Simulation summary

| Crystal | Space group | Case | Method | Volume [Å³/atom] | observed |
|---|---|---|---|---|---|
| V4CN3 | Cmmm, orthorhombic | - | DFT-LDA | 8.4 | - |
| CoAu2Cu | C2/m, monoclinic | pressure: 12 GPa | DFT (PBEsol) | 13.5 | - |
| In2GaAl3N6 | Cm | - | DFT (PBEsol) | 12.2 | - |
| NaAlSi | P4/nmm, tetragonal | biaxial ε_∥ = +1%, (110) plane | PET-OMat-S (machine-learned potential) | 21.3 | unstrained NaAlSi (P4/nmm): volume = 21.03 Å³/atom (diffraction) |
| Ga3AlN4 | P-43m, cubic | - | PET-OMat-S (machine-learned potential) | 11.5 | - |
| LiBiO2 | R-3m, rhombohedral | - | DFT (PBE) | 13.8 | LiBiO2 (Ibam): volume = 14.51 Å³/atom (diffraction) |
| InSbTe3 | R3m, rhombohedral | - | PBE+D3(BJ) | 30.8 | - |
| NaAg4Sb2 | R-3m, rhombohedral | - | DFT (PBE) | 23.3 | - |